pyrochlore Lu2Zr2O7 (space group Fd-3m) by DFT (PBE) -> theoretical energy gap 2.29 eV
InPS₄ (space group I-4, no. 82) by PBE0@PBE -> theoretical energy gap 4.08 eV [measured: band gap = 3.44 eV]